Calculated properties

HSE06@PBE run on ordered InTe0.5Se0.5, atomically thin sheet finished: computed lowest direct bandgap = 1.776 eV
HSE03 run on Sn3CO8 in C2 finished: computed lowest direct bandgap = 3.273 eV
DFT (PBE) run on InAlO3 in R3m finished: computed lowest direct bandgap = 2.262 eV
PBE+D3(BJ) run on Sb2S3 in R-3m, -0.75% (0001) biaxial strain finished: computed lowest direct bandgap = 0.232 eV [experimental value: unstrained Sb2S3 (Pnma): smallest direct gap = 1.72 eV (single crystal, direct, optical absorption)]
DFT-LDA run on cuprite (Cu2O), +0.8% (110) biaxial strain finished: computed lowest direct bandgap = 0.429 eV [experimental value: unstrained Cu2O (Pn-3m): band gap = 2.2 eV (0 K)]
PBE+D2 run on Sb2STe2, sheet, +1.5% biaxial strain in its plane (remark: doubtful: the k-points may have missed a band edge, or a crossing of bands) finished: computed lowest direct bandgap = 0.968 eV
DFT-LDA run on cubic CaTiO3 in Pm-3m, 3 GPa finished: computed lowest direct bandgap = 2.247 eV [experimental value: CaTiO3 (orthorhombic perovskite, Pnma) at ambient pressure: smallest direct gap = 3.5 eV (Gamma-Gamma, approximate)]
PBE+D3(BJ) run on AlBNP in P-6m2, +1% strain applied along the [11-20] axis (remark: doubtful: the gap is so narrow that the bands may be crossed or inverted) finished: computed lowest direct bandgap = 0.473 eV
PBE+D3(BJ) run on ZrPtS4 in P2/m, +1.5% uniaxial strain along [010] finished: computed lowest direct bandgap = 0.810 eV
HSE06@PBE run on SiO2 in P6222, +1.5% shear strain between [11-20] and [1-100] finished: computed lowest direct bandgap = 7.561 eV [experimental value: unstrained SiO2 (P42/mnm): optical gap = 8.75 eV (single crystal, 290 K, optical absorption threshold)]
r2SCAN meta-GGA run on KLaSn2O6 in P4/mmm, (001) biaxial strain, ε∥ = +3%, ε⊥ = 0 finished: computed lowest direct bandgap = 2.133 eV
HSE06@PBE run on LiC in Immm finished: computed lowest direct bandgap = 4.534 eV